Computed values

When ReSeTe (P3m1) is calculated with r2SCAN+rVV10, the volume is 22.3 Å³/atom.
We ran LDA on fluorite-type PtIn₂ (ε_biax = +1.2% in the (111) plane) and found that its volume is 21.3 Å³/atom. In experiments on unstrained PtIn2 (Fm-3m), the volume is 21.37 Å³/atom (diffraction).
When Ni₂GeO₄ (nickel germanate) (Fd-3m) is calculated with vdW-DF2, the volume is 11.0 Å³/atom.
When Mg₂Cd₅S₇ (R3m) is calculated with HSE06, the volume is 24.7 Å³/atom.
We ran PBEsol on BeZnTe₂ (P3m1) and found that its volume is 25.0 Å³/atom.
When Sn3Si2C (Cm) is calculated with PET-OMAD-S (machine-learned potential), the volume is 22.3 Å³/atom.
We ran PBEsol on cubic BaFeO3 (Pm-3m) and found that its volume is 11.7 Å³/atom. Experiment gives BaFeO3 (R3m) a volume of 13.08 Å³/atom (293 K, diffraction).
When AgNi₂Ga (P4/mmm) is calculated with PBEsol, the volume is 12.6 Å³/atom.